Simulation summary

In experiments on unstrained Ag (Fm-3m), the density is 10.5 g/cm³ (bulk). In experiments on unstrained Ag (P63/mmc), a = 2.93, c = 4.79 Å (diffraction). We ran GGA-PBEsol on 2H-Ag (under biaxial strain of -0.5% in the (0001) plane) and found that its lattice parameter a is 2.857 Å, its c lattice constant is 4.701 Å, its D_calc is 10.78 g/cm³, its mean nearest-neighbour (NN) spacing is 2.857 Å, its shortest Ag–neighbor distance in the first coordination shell is 2.857 Å and its distance from silver to the furthest atom in its first coordination sphere is 2.872 Å.
When LuPt3 (Pm-3m) is measured, the volume is 16.33 Å³/atom (diffraction). We ran PET-MAD-S 1.6 (machine-learned potential) on L12 LuPt₃ and found that its V/N is 16.7 Å3/atom.
When ordered Ge₀.₁₂₅Si₀.₈₇₅ (P4̄m2, #115) is calculated with GGA-PBEsol, the theoretical bandgap is 0.41 eV.
We ran MACE-MPA-0 (machine-learned potential) on CaSTe4 (Cmcm) and found that its V/N is 37.2 Å3/atom.
When B1 SSc is calculated with WC, the DOS near EF (about ±0.4 eV) is 0.491 states/eV per atom.
When antifluorite K₂Te is calculated with GGA-PBEsol, the Poisson's ratio from the Hill-averaged bulk and shear moduli is 0.291, the longitudinal acoustic velocity (polycrystalline average) is 3.023 km s⁻¹, the polycrystalline transverse sound velocity is 1.640 km s⁻¹ and the elastic Debye temperature θD is 154.3 K.
In experiments on CSi (alpha, P63mc), the shear modulus is 186 GPa (293 K). In experiments on CSi (phase not stated), the Young's modulus is 450 GPa (approximate). When wurtzite CSi is calculated with GGA-PBEsol, the shear modulus (VRH average) is 184.7 GPa, the Young's modulus (Voigt–Reuss–Hill average) is 434.2 GPa, the C11 is 504.3 GPa, the C12 is 111.0 GPa and the C13 is 57.40 GPa.
As measured, TeZn (cubic, F-43m) at ambient pressure has a band gap of 2.2 eV (298 K). We ran GGA-PBEsol on zinc blende TeZn (pressure: 4.5 GPa) and found that its theoretical bandgap is 1.60 eV.
We ran GGA-PBEsol on AuCs (Pm3̄m, #221) (under biaxial strain of -2.4% in the (110) plane) (remark: doubtful) and found that its average electron effective mass is 0.20 m0.
In the lab, unstrained ZnS (P63mc) shows an electron mass of 0.28 m_e (experimental value quoted from Madelung's 1992 compilation). We ran GGA-PBE on wurtzite ZnS (P63mc) (-3% biaxial strain in the (0001) plane) and found that its average electron effective mass is 0.19 m0.
When Al₂N₃Sc (P3m1, #156) is calculated with LDA (VWN), the average electron effective mass is 1.11 m0.
In experiments on B2Co2La (I4/mmm), the resistivity is 70 μΩ cm (polycrystal, 300 K, DC four-probe). We ran GGA-PBEsol on B₂Co₂La (I4/mmm, #139) and found that its phonon-induced electrical resistivity parallel to the basal plane at 300 K is 25.05 μΩ-cm, its c-axis electron-phonon resistivity at 300 K is 15.64 μΩ-cm, its λe-ph is 0.325 and its electronic mean free path ℓ at 300 K is 7.276 nm.
When ordered AlAs₀.₅Sb₀.₅ (P4̄m2, #115) ([001] axis strained by +2.4%, remaining dimensions unchanged) is calculated with SCAN, the theoretical minimum direct band gap is 0.964 eV.
When AsB₂Sb (R3m, #160) (under biaxial strain of +3% in the (112̄0) plane) is calculated with GGA-PBEsol, the ΔE vs. the undeformed cell is 24.82 meV per atom and the mean in-plane stress (negative in compression) is 8.015 GPa.
In experiments on CTa (B1, Fm-3m) at ambient pressure, the C44 is 153 GPa (single crystal, ultrasonics). In experiments on CTa (Fm-3m) at ambient pressure, the Poisson's ratio is 0.25. In experiments on CTa (NaCl type, Fm-3m) at ambient pressure, the Debye temperature is 459 K (298 K, diffraction, X-ray Debye-Waller factors). When rock salt CTa (pressure: 8 GPa) is calculated with GGA-PBEsol, the C44 is 187.9 GPa, the Poisson's ratio from the Hill-averaged bulk and shear moduli is 0.237, the longitudinal acoustic velocity (polycrystalline average) is 6.852 km s⁻¹, the polycrystalline transverse sound velocity is 4.021 km s⁻¹ and the elastic Debye temperature θD is 602.4 K.
We ran r2SCAN meta-GGA on As₂K₄Zn (R3̄m, #166) (pressure: 1 GPa) (remark: doubtful) and found that its reciprocal of the direction-averaged inverse hole effective mass is 2.353 m0.
We ran GGA-PBEsol on Mo₂Nb (P3̄m1, #164) and found that its directionally averaged resistivity–mean free path product is 6.810 10⁻¹⁶ Ω m², its resistivity–mean free path product in the basal plane is 7.005 10⁻¹⁶ Ω m², its c-axis resistivity–mean free path product is 6.452 10⁻¹⁶ Ω m², its Poisson's ratio from the Hill-averaged bulk and shear moduli is 0.316, its longitudinal acoustic velocity (polycrystalline average) is 6.249 km s⁻¹ and its polycrystalline transverse sound velocity is 3.243 km s⁻¹.
We ran DFT-LDA on S₂TlY (R3̄m, #166) (in the KYS₂ lattice) (remark: without LO-TO splitting) and found that its highest phonon wavenumber at q = 0 (without LO–TO splitting) is 271 cm-1.
When IIn (Cmcm, #63) is calculated with HSE06@PBE, the theoretical minimum direct band gap is 1.831 eV.
Measurements on BN (hexagonal layered, P63/mmc) find a smallest direct gap of 6.36 eV (film, 300 K, photocurrent excitation spectroscopy). We ran PBEsol+D3(BJ) on zinc blende BN (under biaxial strain of +3% in the (001) plane) and found that its theoretical minimum direct band gap is 8.091 eV.
We ran GGA-PBEsol on zinc blende FeN (F4̄3m, #216) and found that its DOS near EF (about ±0.2 eV) is 0.645 states/eV per atom, its average Fermi velocity is 3.708 10⁵ m/s, its shear modulus (VRH average) is 77.98 GPa, its Young's modulus (Voigt–Reuss–Hill average) is 215.4 GPa, its C11 is 364.4 GPa and its C12 is 270.5 GPa.
In experiments on YS (Fm-3m), the volume is 20.65 Å³/atom (diffraction). When rock-salt YS (Fm-3m) is calculated with GGA-PBE, the V/N is 21.1 Å3/atom.
We ran r2SCAN meta-GGA on WC-type MoP (uniaxial [112̄0] strain of -1.5%) and found that its electron-phonon resistivity at 300 K is 10.9 μΩ-cm.
When ordered Cd₀.₅Zn₀.₅S (R3m, #160) is calculated with PBEsol on HSE06 bands + spin-orbit coupling, the direction-averaged μe at 300 K is 406.4 cm²/(V s), the in-plane (basal) electron mobility at 300 K is 394.2 cm²/(V s), the μn (∥ c, T = 300 K) is 430.8 cm²/(V s), the μp at 300 K (isotropic average) is 36.47 cm²/(V s), the 300 K ab-plane hole mobility μh is 44.65 cm²/(V s) and the c-axis hole mobility at 300 K is 20.12 cm²/(V s).